Calculated properties

Crystal & Symmetry & Case & Method & Remark & Cell volume per atom [Å^3/atom] & experiment \\
\hline
Gd2Zn2O5 & C2/c & - & PBE+U & - & 13.9 & - \\
BaAg5 & P6/mmm & - & DFT-PBEsol & - & 21.7 & volume = 22.42 Å³/atom (diffraction) \\
MnCo2Pt3Ni2 & P4mm & - & RPBE & doubtful & 13.5 & - \\
NbMoAl$_{10}$ & R$\bar{3}$ & -3% [0001] uniaxial strain & DFT-PBEsol & - & 15.4 & - \\
gallium monoarsenide & - & +1.6% [110] uniaxial strain & rSCAN & - & 23.1 & unstrained GaAs (F-43m): volume = 22.59 Å³/atom (diffraction) \\
Li$_2$TaNbO$_6$ & R3 & (10$\bar{1}$0) biaxial strain, ε = +1.5% & RPBE & - & 12.2 & - \\
rock-salt YSb & Fm-3m & at 6 GPa & LAK & - & 28.5 & YSb (Fm-3m) at ambient pressure: volume = 29.28 Å³/atom (diffraction) \\
La4InSnSi4 & P4/m & - & PET-OMAD-S (machine-learned potential) & - & 24.2 & - \\